First-principles data

MgCuZn2O4 (Pmm2); r2SCAN-L; largest single-site spin moment (m_max) 0.609 μ_B
barium lanthanum ruthenium oxide Ba2LaRuO6 (R-3, no. 148), under uniaxial strain of +2% in the [11-20] direction, other dimensions fixed; mTASK (remark: not the ground state); largest single-site spin moment (m_max) 2.251 μ_B [experimental value: unstrained Ba2LaRuO6 (P-1): ordered moment = 1.96 μB (powder, for Ru, neutron diffraction)]
vanadium lead oxide VPbO2 (R-3m, no. 166), -2% [11-20] uniaxial strain; HSE06; largest single-site spin moment (m_max) 1.683 μ_B
cesium molybdenum fluoride Cs2MoF5 (P4/mmm, no. 123); HLE17 (remark: not the ground state); largest single-site spin moment (m_max) 2.663 μ_B
nickel oxide NiO (R-3m, no. 166); r2SCAN; largest single-site spin moment (m_max) 1.556 μ_B [experimental value: ordered moment = 2 μB (rhombohedral, for Ni, neutron diffraction)]
manganese indium gallium telluride MnInGaTe4 (I-4, no. 82), in the MgInGaTe4 lattice; PBEsol+SOC; largest single-site spin moment (m_max) 4.137 μ_B; max. abs. orbital moment on a single atom 0.038 μ_B
manganese oxide MnO (Cmc21, no. 36); HSE06; largest single-site spin moment (m_max) 4.392 μ_B [experimental value: MnO (Fm-3m): ordered moment = 4.79 μB (for Mn)]
BiFeB2O6 (R-3, no. 148), in the YFeB2O6 lattice; HISS; largest single-site spin moment (m_max) 4.267 μ_B